Simulation summary

When CaMg2N2 in P-3m1 is calculated with PET-OMAD-S (machine-learned potential), the shear modulus (VRH average) is 77.75 GPa, the Hill-averaged Young's modulus is 188.5 GPa, the single-crystal elastic constant C11 is 225.5 GPa, the single-crystal elastic constant C12 is 69.19 GPa, the single-crystal elastic constant C13 is 58.19 GPa and the single-crystal elastic constant C33 is 170.2 GPa.

We ran GGA-PBE on merenskyite (palladium ditelluride) (at 3 GPa) and found that its average volume per atom is 23.9 Å3/atom. In experiments on PdTe2 (P-3m1) at ambient pressure, the volume is 23.90 Å³/atom (113 K, diffraction).

We ran GGA-PBEsol on TiWRuC in P6_3mc and found that its ΔEf is -0.37 eV/atom.

When NbMo3N4 in P-6m2 is calculated with GGA-PBEsol, the compression modulus is 369 GPa.